- chalcopyrite magnesium silicon arsenide (I$\bar{4}$2d, #122): HSE06 calculated band gap E$_g$ 1.84 eV [observed: band gap = 1.83 eV]
- Hf3TiS4Se4 (Pm), sheet, 2 layers: r²SCAN+D3(BJ) E$_{vac}$ − E$_{VBM}$ 6.02 eV
- Sr2GeO4 (I4/mmm), neutral Ge interstitial, 35-atom cell: HSE06 calculated widest band gap in the vicinity of the Fermi level 2.541 eV, calculated electronic gap between occupied and empty levels 2.541 eV
- cobalt monogermanide (CoGe) (Pnma, #62), (100) facet, 5.4 Å thick film: HSE06 (remark: doubtful: the cells may be in different spin or electronic states, so their differences needn't come from the stated change) electronic density of states near the Fermi level (within about 0.2 eV) 0.268 states/eV per atom
- barium zirconate (BaZrO$_3$) (I4/mcm, #140), substitutional Cr on the Zr site, 1 in every 8 substituted: r2SCAN (remark: doubtful) total magnetization of the cell 2 Bohr magnetons, largest on-site spin moment 1.870 Bohr magnetons
- MgY2Sc, (110) film, about 7 Å thick: HSE06 electronic density of states near the Fermi level (within about 0.2 eV) 0.975 states/eV per atom
- V3Pd4 (Cmmm), Ag substituting for Pd (15-fold site), 1 in 16: HSE06 (remark: doubtful: it includes the strain energy of another functional's geometry) substitution energy 0.63 eV
- Sr4MgZn3 (Pmm2): r2SCAN a-axis length 4.701 Å, unit cell dimension b 4.734 Å, cell parameter along the c axis 11.99 Å
- MoAlB4 (Immm), F substituting for B, 1 in 16: r2SCAN substitution energy 0.31 eV
- Mg14MnY (P-6m2), lead substituting for magnesium (Pb_{Mg}) (next to 12 Mg), 1 of 42 replaced: WC electronic density of states near the Fermi level (within about 0.4 eV) 0.559 states/eV per atom, spin polarisation in the vicinity of the Fermi level -16.15 %, total magnetization of the cell 12.68 Bohr magnetons, largest on-site spin moment 4.092 Bohr magnetons
- Cs$_2$NiCl$_5$ (100) surface (I4mm, #107), 14.4 Å thick film: r2SCAN net spin moment 0.12 μB/atom
- Pt2Pd4In (C2/m), (001) surface, 12.5 Å film: WC electronic density of states near the Fermi level (within about 0.2 eV) 0.983 states/eV per atom
- MgHfAs$_2$ (R3m, #160): PBEsol electronic density of states near the Fermi level (within about 0.4 eV) 0.256 states/eV per atom
- Pt$_6$Cu$_2$Zn (Fmmm, #69): MACE-MPA-0 (machine-learned potential) ΔH$_f$ -0.21 eV per atom
- Ta$_2$CrC$_3$ (P$\bar{3}$m1, #164), substitutional Nb on the Cr site, 1 in every 8 substituted: HSE06 (remark: doubtful: the cell isn't fully relaxed) substitution energy -1.65 eV
- Ti$_6$AlSnC$_2$ (Fm$\bar{3}$m, #225): PBEsol isotropic aggregate V$_P$ 7.219 km/s, S-wave velocity of the polycrystalline material 3.965 km/s, Debye temperature derived from elastic moduli 539.8 K